Calculated properties

With r2SCAN, we obtain for VW$_2$MoSi$_8$ (vanadium tungsten molybdenum silicide) (P2/m, no. 10) an a of 4.505 Å, a b-axis lattice constant of 4.508 Å, a c lattice constant of 7.811 Å, a mass per unit volume of 7.738 g/cm³, an average nearest-neighbor distance of 2.565 Å and a cell angle beta (conventional cell) of 90.07 degrees. With PBEsol, we obtain for PbVN$_2$ (lead vanadium nitride) (R-3m, no. 166) an a of 2.989 Å, a c lattice constant of 19.44 Å, a mass per unit volume of 9.481 g/cm³ and an average nearest-neighbor distance of 2.207 Å. With PBEsol, we obtain for alpha-ZnP2 (P43212) an a of 5.027 Å, a c lattice constant of 18.37 Å, a mass per unit volume of 3.644 g/cm³ and an average nearest-neighbor distance of 2.226 Å. In experiments on it, a = 5.066, c = 18.532 Å (diffraction) and the density is 3.51 g/cm³ (tetragonal). Calculations on SnCdO$_2$ (tin cadmium oxide) (Cm, no. 8) with rev-vdW-DF2 yield an a of 4.750 Å, a b-axis lattice constant of 4.635 Å, a c lattice constant of 11.37 Å, a mass per unit volume of 6.995 g/cm³, an average nearest-neighbor distance of 2.245 Å and a cell angle beta (conventional cell) of 93.46 degrees.